Within vdW-DF2, a neutral H vacancy (3-fold site) in CsPH [P1] (36-atom cell) is found to have a calculated largest spacing between adjacent energy levels near the Fermi level of 0.706 eV and a calculated energy gap between occupied and unoccupied states of 0.706 eV.

BeHg3S4 [Cm] was studied in HSE06, where its calculated largest spacing between adjacent energy levels near the Fermi level equals 1.116 eV and its calculated energy gap between occupied and unoccupied states equals 1.116 eV.

I on the Cl site in monoclinic AgBi2Se3Cl [P21/m] (on 1 of 4 sublattice sites) was studied in DD-RSH-CAM, where its calculated largest spacing between adjacent energy levels near the Fermi level equals 1.179 eV and its calculated energy gap between occupied and unoccupied states equals 1.179 eV.

BaHgSe2 [Pmc21] was studied in DD-PBE0, where its calculated largest spacing between adjacent energy levels near the Fermi level equals 1.722 eV and its calculated energy gap between occupied and unoccupied states equals 1.722 eV. When it is measured, the band gap is 1.56 eV (optical diffuse reflectance spectroscopy).

W on the Mo site (site 1 of 2) in α-NiMoO4 (12.5% W substitution) was studied in PBEsol, where its calculated largest spacing between adjacent energy levels near the Fermi level equals 0.951 eV and its calculated energy gap between occupied and unoccupied states equals 0.951 eV. Experiment gives undoped NiMoO4 (C2/m) a band gap of 2.2 eV.

Within GFN1-xTB (tight binding), B on the C site (site 1 of 4) in monoclinic SnSi7C8 [C2] (on 1 of 24 sublattice sites) is found to have a calculated largest spacing between adjacent energy levels near the Fermi level of 1.552 eV and a calculated energy gap between occupied and unoccupied states of 0.000 eV.

Within GW (G₀W₀@r²SCAN), Al4GeSiO10 [Amm2] is found to have a calculated largest spacing between adjacent energy levels near the Fermi level of 7.677 eV and a calculated energy gap between occupied and unoccupied states of 7.677 eV.

The neutral O vacancy in a sheet of AlOCl (cell size N_atoms = 24) was studied in HSE06, where its calculated largest spacing between adjacent energy levels near the Fermi level equals 4.890 eV and its calculated energy gap between occupied and unoccupied states equals 4.890 eV.

trigonal HgZn2S2Te [P3m1] was studied in r²SCANh+SOC (remark: doubtful: the k-mesh, or the interpolation on it, may be too coarse), where its calculated largest spacing between adjacent energy levels near the Fermi level equals 0.337 eV and its calculated energy gap between occupied and unoccupied states equals 0.337 eV.

Within LDA, a neutral Zn vacancy (site 2 of 2) in MgHg2Zn2Te5 [Cm] (30-atom cell) is found to have a calculated largest spacing between adjacent energy levels near the Fermi level of 0.294 eV and a calculated energy gap between occupied and unoccupied states of 0.000 eV.

Within HSE06, the neutral Ca vacancy in trigonal Ca6Sn2O [P-3m1] (cell size N_atoms = 27) is found to have a calculated largest spacing between adjacent energy levels near the Fermi level of 0.398 eV and a calculated energy gap between occupied and unoccupied states of 0.000 eV.

Sr substituting for Mg in MgBeSn2As4 [I-4] (1 in 4) was studied in r²SCANh, where its calculated largest spacing between adjacent energy levels near the Fermi level equals 1.123 eV and its calculated energy gap between occupied and unoccupied states equals 1.123 eV.